First-principles data

crystal	symmetry	case	method	remark	result	observed
MoVS2Se2	P3m1	+2.4% biaxial strain in the (0001) plane	PBE+D3(BJ)	doubtful: the average over energy may be far from the value at the Fermi level itself, and can even change the other way	near-Fermi-level density of states (DOS, window half-width ≈ 0.2 eV) 0.303 states/eV per atom; DOS spin polarization near EF -52.51 %	-
rhombohedral In2NBr	R3m, no. 160	at 1 gigapascals	GGA-PBEsol	-	mean atomic volume 22.7 A^3/atom	-
orthorhombic WCrGe2Si2	Amm2, no. 38	+1% isotropic strain within the (100) plane	GGA-PBE	-	d_max from W to its first coordination shell 2.774 angstrom; out-of-plane strain normal to (100) -0.371 %	-
cubic KAgO	F-43m, no. 216	-	RPBE	-	mean atomic volume 20.7 A^3/atom	KAgO (I-4m2): volume 22.20 Å³/atom (diffraction)
SbVTe4	-	2D form, uniaxial ΔL/L0 = +1.5% along the in-plane direction orthogonal to a shortest lattice vector	GGA-PBE	-	a 3.742 angstrom; cell parameter along the b axis 7.436 angstrom; ⟨dNN⟩ 2.772 angstrom; z_max − z_min of the atomic positions 3.416 angstrom; shortest Te nearest-neighbour distance 2.713 angstrom; d_max from Te to its first coordination shell 3.014 angstrom	-
rhombohedral LiBiTi2O6	R3, no. 146	+2% (0001) biaxial strain, out-of-plane dimension fixed	r2SCAN meta-GGA	doubtful	shortest Bi nearest-neighbour distance 2.287 angstrom	-
orthorhombic ordered W0.25Mo0.75Te2	Imm2, no. 44	+3.6% [001] uniaxial strain, lateral dimensions fixed	rev-vdW-DF2	-	calculated band gap 0.69 eV	-
hexagonal CdSiSe2	P-6m2, no. 187	-1% [0001] uniaxial strain	DFT-LDA	-	near-Fermi-level density of states (DOS, window half-width ≈ 0.2 eV) 0.284 states/eV per atom; ΔE vs. the undeformed cell 0.558 meV per atom; uniaxial stress (tension positive) -0.599 GPa	-
orthorhombic GaAlPBi	Pmm2, no. 25	-	GGA-PBE	-	mean atomic volume 26.6 A^3/atom	-
chalcopyrite LiGaTe2	I-42d	-	HSE06@PBE	-	calculated minimum direct band gap 2.454 eV	band gap 2.41 eV
tetragonal PbTiO3	-	+0.8% [110] uniaxial strain	GGA-PBEsol	-	a 3.893 angstrom; c-axis lattice parameter 4.139 angstrom; density 8.021 g/cm³; ⟨dNN⟩ 2.004 angstrom; shortest O nearest-neighbour distance 1.780 angstrom; d_max from O to its first coordination shell 1.973 angstrom	unstrained PbTiO3 (P4mm): density 7.9 g/cm³ (single crystal); unstrained PbTiO3 (tetragonal perovskite, P4mm): a = 3.896, c = 4.144 Å (298 K)
Zr3GeO8	P-4m2	-	SevenNet-0+D3(BJ) (machine-learned potential)	without LO-TO splitting	highest-frequency Γ mode without LO–TO splitting 674 cm^-1	-